DFT results

Q: What does HSEsol give for MgTlBi (F-43m)?
A: The volume is 29.1 Å^3/atom.

Task: estimate the PET-MAD-S 1.6+D3(BJ) (machine-learned potential) result for Sc₃Se₂SF₃ (R32).
Answer: volume 15.1 Å^3/atom

Q: What does WC give for ZnLiNaO₂ (P3m1)?
A: The volume is 10.8 Å^3/atom.

Task: estimate the rMS-RPBEl result for Rh4Sn3Pb5 (P-43m) (+2.4% uniaxial strain along [110]).
Answer: volume 23.2 Å^3/atom

Task: estimate the PET-OMAD-S (machine-learned potential) result for La₂Ge₂Te (R3̄m).
Answer: volume 27.3 Å^3/atom

Q: What does PBEsol give for Ag₄Se₃ (I4₁/amd)?
A: The volume is 27.0 Å^3/atom.

Task: estimate the optPBE-vdW result for TaSnVS₆ (P3m1).
Answer: volume 21.0 Å^3/atom

Q: What does r2SCAN give for BaCa2FeO5 (Immm)?
A: The volume is 13.4 Å^3/atom.

Q: What does TM give for Na₂GeCl₄ (Cmmm)?
A: The volume is 24.4 Å^3/atom.

Q: What does PBEsol give for Li2SnO3 (Cmmm)?
A: The volume is 10.4 Å^3/atom.

Task: estimate the AM05 result for LiScAlBiO6 (R3) (+1.5% uniaxial strain along [1-100]).
Answer: volume 11.3 Å^3/atom

Task: estimate the r2SCAN result for YInNb2O8 (P2).
Answer: volume 12.4 Å^3/atom

Task: estimate the HISS result for AlScYZn (F4̄3m).
Answer: volume 21.1 Å^3/atom

Task: estimate the SOGGA11 result for ordered InP₀.₂As₀.₈ (I4̄m2).
Answer: volume 28.4 Å^3/atom

Experiment gives LaVO4 (P21/c) a volume of 13.91 Å³/atom (diffraction).
Task: estimate the HSE06 result for tetragonal LaVO4 (I41/amd).
Answer: volume 15.1 Å^3/atom

Q: What does mBEEF give for In₂HgSrGe (I4mm)?
A: The volume is 26.5 Å^3/atom.

Task: estimate the BEEF-vdW result for GaNb₄Si (I422).
Answer: volume 16.8 Å^3/atom

Experimentally, BP (F-43m) has a volume of 11.68 Å³/atom (diffraction).
Q: What does r2SCAN give for wurtzite BP (P6₃mc)?
A: The volume is 11.6 Å^3/atom.

Measurements on Te (P3121) find a volume of 33.99 Å³/atom (diffraction).
Task: estimate the PBEsol result for Te (P3₁21) (remark: doubtful: it relaxed to a cell whose proportions differ from the given one's by over 8%).
Answer: volume 32.1 Å^3/atom

Measurements on Ba2PCl (R-3m) find a volume of 35.15 Å³/atom (diffraction).
Task: estimate the rSCAN result for Ba₂PCl (R3̄m).
Answer: volume 35.4 Å^3/atom

Q: What does PET-OMat-S (machine-learned potential) give for Al₂AgNi (Fm3̄m)?
A: The volume is 14.1 Å^3/atom.

Q: What does HSE06 give for Be₇CdS₅Se₃ (P3m1)?
A: The volume is 16.5 Å^3/atom.

Task: estimate the PET-MAD-S 1.6 (machine-learned potential) result for Si6C4SnGe (Cm).
Answer: volume 14.8 Å^3/atom

Task: estimate the BEEF-vdW result for CuHfSc₂ (P4/mmm).
Answer: volume 20.3 Å^3/atom

Q: What does PET-OMat-S (machine-learned potential) give for WV₄Hf (F4̄3m)?
A: The volume is 15.2 Å^3/atom.

Q: What does r2SCAN give for CaK₂H₃F (Immm)?
A: The volume is 19.3 Å^3/atom.

Task: estimate the PBEsol result for InRh₂Ba (R3̄m).
Answer: volume 25.1 Å^3/atom

Q: What does HSE12s give for HfTe (I4₁md)?
A: The volume is 23.3 Å^3/atom.

Task: estimate the MACE-MPA-0 (machine-learned potential) result for La₂OCl (R3̄m).
Answer: volume 21.1 Å^3/atom

Task: estimate the r2SCAN+SOC result for Mo3WO12 (Cm) (+1.2% biaxial strain in the (001) plane).
Answer: volume 14.2 Å^3/atom

Task: estimate the r2SCAN result for Mg2Si2PSb3 (C2).
Answer: volume 27.5 Å^3/atom

Task: estimate the PBEsol result for Cs2AgCl7 (I4/mmm).
Answer: volume 29.7 Å^3/atom